According to DFT (r2SCAN), the tantalum tungsten molybdenum arsenide TaW$_{4}$MoAs$_{6}$ [#156] (+1.6% [0001] uniaxial strain) has an average volume per atom of 18 A^3/atom.
According to DFT (r2SCAN), Ni$_{3}$As$_{2}$O$_{8}$ [#2] has an average volume per atom of 12 A^3/atom. In experiments on Ni3As2O8 (Cmce), the volume is 10.51 Å³/atom (diffraction).
At the HSE06+D3 level, elemental chlorine [#64] (+0.75% [100] uniaxial strain) shows an average volume per atom of 32 A^3/atom. Experimentally, unstrained Cl (Cmce) has a volume of 29.12 Å³/atom (160 K, diffraction).
According to rev-vdW-DF2, SnGeSSe$_{3}$ [#156] (ε$_{biax}$ = +2.4% in the (0001) plane) (remark: doubtful: it relaxed to a cell whose proportions differ from the given one's by over 8%) has an average volume per atom of 24 A^3/atom.
According to r2SCAN+rVV10, C$_{6}$H$_{8}$N$_{3}$O$_{5}$Re [#2] (at p = 4 GPa) has an average volume per atom of 9 A^3/atom. As measured, C6H8N3O5Re (P-1) at ambient pressure has a volume of 10.56 Å³/atom (292 K, diffraction).
According to DFT (PBEsol), YInOSe$_{2}$ [#129] has an average volume per atom of 21 A^3/atom.
At the MACE-MPA-0 (machine-learned potential) level, the lanthanum yttrium lutetium oxide La$_{2}$YLuO$_{6}$ [#6] shows an average volume per atom of 15 A^3/atom.
According to rVV10, AuGaBrI$_{3}$ [#1] has an average volume per atom of 37 A^3/atom.
At the N12 level, Ga$_{3}$AsBi$_{2}$ [#123] shows an average volume per atom of 22 A^3/atom.
According to PET-OMat-S (machine-learned potential), the molybdenum zirconium titanium nitride MoZr$_{2}$TiN$_{2}$ [#38] has an average volume per atom of 14 A^3/atom.
According to r2SCAN+D3(BJ), C10H8Cl2AgI2N2 [P-1] (-1.2% biaxial strain in the (001) plane) has an average volume per atom of 13 A^3/atom.
At the DFT-LDA level, ZnGa$_{2}$GeO$_{6}$ [#146] shows an average volume per atom of 10 A^3/atom.